calcium thorium phosphate (Pc, no. 7) | r2SCAN | ΔE_f -3.21 eV per atom
Tl4(I2)(IO3)2I2 (C2/m, no. 12) | r2SCAN+rVV10 | atomic volume 26.9 Å³/atom
Zn2HfTiN4 (I-4) | r2SCAN | electron effective mass for density of states calculations 0.78 m_0 | effective electron mass m_n* in the direction of lowest mass 0.65 m_0 | electron effective mass in the heaviest direction 1.18 m_0 | energy of the next band above the CBM at the same k-point, relative to the CBM 0.89 eV | DOS effective mass m_d* for holes 3.28 m_0 | effective hole mass m_h* along the direction of smallest mass 1.21 m_0
ordered Mg0.5Zn0.5As2 (F222, no. 22) | r2SCAN+rVV10 | electron effective mass for density of states calculations 0.23 m_0 | effective electron mass m_n* in the direction of lowest mass 0.18 m_0 | electron effective mass in the heaviest direction 0.31 m_0 | energy of the next band above the CBM at the same k-point, relative to the CBM 0.35 eV | DOS effective mass m_d* for holes 0.37 m_0 | effective hole mass m_h* along the direction of smallest mass 0.19 m_0
AuCu3-type ScGa3 | r2SCAN | ΔE_f -0.51 eV per atom
Tl2PbGeI6 (R3, no. 146) | HSE06 with spin-orbit coupling | HSE06 band gap including spin-orbit coupling 1.42 eV | HSE06 spin splitting at the valence band maximum 0.000 meV | Rashba parameter at the valence band maximum (HSE06) 0.11 eV Å | proportion of spin along one axis at the top of the valence band (HSE06 functional) 40 % | HSE06-calculated overall uniaxial share of spin polarisation at the valence band edge 40 % | HSE06 split-off energy at the conduction band minimum 0.848 eV
Pd2OCl2 (I41/amd), (110) surface | r2SCAN+rVV10 | valence band maximum below the vacuum level 6.71 eV
CsLi2Cl3 (Cmcm), gap: G0W0 | the Bethe-Salpeter equation (on r2SCAN's bands, from G0W0's gap) | theoretical first bright exciton energy (based on the G0W0 gap) 7.87 eV
AcGaO3 (R3m, no. 160) | r2SCAN+rVV10 | atomic volume 15.2 Å³/atom
ThSi2 (P6/mmm) | r2SCAN | ρ(300 K) for 8 nm × 8 nm wire from r2SCAN 24.5 μΩ·cm
Na4C2N4H2(CN2) (C2, no. 5) | r2SCAN | atomic volume 12.1 Å³/atom
NaLi4Sb4 (Immm, no. 71) | r2SCAN+rVV10 | atomic volume 21.5 Å³/atom
Ba2TaS4 (I4/mmm) | r2SCAN+rVV10 | mass density 5.39 g/cm3 | total DOS at the Fermi energy 0.46 per eV per atom
LaTcRu (Imma, no. 74) | r2SCAN | mass density 9.66 g/cm3 | total DOS at the Fermi energy 0.94 per eV per atom
BaTl (Pm-3m, no. 221) | r2SCAN | mass density 7.17 g/cm3 | E_compound − E_competing phases -42 meV atom⁻¹ | crystal binding energy relative to isolated atoms 2.59 eV per atom
K2Na(BF4)F2 (I-42m, no. 121) | r2SCAN | E_compound − E_competing phases 56 meV atom⁻¹
Hf2SnN MAX phase (P63/mmc) | r2SCAN+rVV10 | hyperbolic bandwidth 0.00 eV | C*_ab 5 | CIELAB lightness 78 | a* value -4 | b* value -2 | smallest eigenvalue of the plasma frequency tensor 3.78 eV
V2H (C2/m) | r2SCAN | theoretical E_gap 0.00 eV [lab value: VH0.5 (alloy): band gap = 0 eV (a metal, no gap)]
PdSc2RuTe2 (P-4m2) | HSE06 | theoretical E_g^dir 0.74 eV
half-Heusler LiMgBi (F-43m) | r2SCAN | atomic volume 25.9 Å³/atom
Zr3NbAsTe3 (P-6m2, no. 187) | r2SCAN | mass density 7.57 g/cm3 | E_compound − E_competing phases 119 meV atom⁻¹ | crystal binding energy relative to isolated atoms 5.07 eV per atom | total DOS at the Fermi energy 0.15 per eV per atom
Ca3YBC5 (Pm, no. 6) | r2SCAN | mass density 3.17 g/cm3 | E_compound − E_competing phases 21 meV atom⁻¹ | crystal binding energy relative to isolated atoms 5.81 eV per atom
Tl4SiS4 (P2_1/c, no. 14) | r2SCAN+rVV10 | G-modulus 10.3 GPa | Young's modulus 27 GPa
lithium monoboride (P6_3/mmc, no. 194) | PBEsol | resistivity of a square wire of width 8 nm at room temperature 9.8 μΩ·cm
GdIr2Si2 (P4/nmm, no. 129) | LDA | inverse absorption coefficient α⁻¹ at 30.4 nm from time-dependent density functional theory 17.7 nm | inverse absorption coefficient α⁻¹ at 58.4 nm from time-dependent density functional theory 10.0 nm | TDDFT reflectance at 30.4 nm 1.39 % | TDDFT reflectance at 58.4 nm 11.9 %
Zr2V3Os (R-3m) | r2SCAN (remark: the magnetic order is undecided) | net magnetic moment μ 0.01 μ_B/atom
spinel zinc ferrite (Fd-3m, no. 227) | r2SCAN+U | largest atomic magnetic moment 4.01 Bohr magnetons | magnetization 0.00 T | energetic preference for ferromagnetism over the lowest-lying alternative ordering -6 meV per magnetic atom [lab value: ordered moment = 3 μB (single crystal, for Fe, 6 K, single-crystal neutron diffraction); ZnFe2O4 (spinel, Fd-3m): saturation magnetisation = 0.088 T (film, nanostructure, sputtered, annealed 500 C in air, nanocrystalline, residual cation disorder, field in plane)]
Sc2TaMoC4 (P6_3/mmc, no. 194) | r2SCAN | net magnetic moment μ 0.00 μ_B/atom
strontium nitride chloride (R-3m, no. 166) | r2SCAN | net magnetic moment μ 0.00 μ_B/atom
Sc6OsTe2 (P-62m, no. 189) | r2SCAN | ΔE_f -0.78 eV per atom
Bi2CrS4Cl (C2/m, no. 12) | r2SCAN+rVV10 | theoretical E_gap 1.53 eV
NaTbSi2O6 (P-1, no. 2) | r2SCAN | atomic volume 14.1 Å³/atom